DFT results

When As$_2$Se$_5$Ti [C2] is calculated with hybrid DFT (HSE06), the calculated least direct gap is 0.50 eV.
We ran DD-RSH-CAM with spin-orbit coupling on SrPbBr4 [P-1] and found that its calculated band gap is 4.84 eV.
When N$_2$NiTi$_2$ [I4/mmm] is calculated with DFT (r2SCAN), the volume is 10.0 Å³ per atom.
When K$_2$P$_2$Pt [Cmcm] (compare: mixture) is calculated with DFT (LDA), the volume in LDA is 24.35 Å³ per atom and the formation energy in LDA is -0.560 eV per atom.
We ran r2SCAN+rVV10 on AgBiP$_2$S$_6$ [P-1] and found that its volume is 21.9 Å³ per atom. In experiments on AgBiP2S6 (P-1), the volume is 21.67 Å³/atom (293 K, diffraction).
We ran r2SCAN+U on Mn2RuSbO6 [P1] and found that its volume is 11.6 Å³ per atom.
When SbSe$_2$Tl [P2$_1$/c] is calculated with r2SCAN+rVV10, the calculated least direct gap is 0.93 eV. In experiments on SbSe2Tl (monoclinic, P21), the band gap is 0.82 eV (single crystal).
We ran r2SCAN+U+rVV10 on MnO$_4$RbTi [C2/m] and found that its largest atomic moment is 3.32 μB, its magnetisation is 0.00 T and its lead of parallel spins over the best other order is -26.5 meV per magnetic atom.
When BiMgNa [Pnma] is calculated with hybrid DFT (HSE06), the calculated least direct gap is 0.55 eV.
We ran PET-OMat, by classical dynamics at 300 K on Cu$_3$O$_8$V$_2$ [P-1] (temperature: 800) and found that its linear thermal expansion at 300 K in dynamics under a universal potential is 28.5 10⁻⁶/K.
When CdTe [P4/nmm] (ISPIN = 1) is calculated with r2SCAN+rVV10, the density is 6.41 g/cm³ and the cohesive energy is 2.32 eV/atom. As measured, CdTe (cubic, F-43m) has a density of 5.86 g/cm³. As measured, CdTe (zincblende, F-43m) has a cohesive energy of 2.08 eV per atom.
When LaOS [Cmce] is calculated with DFT-PBE, the net magnetic moment is 0.00 μB per atom.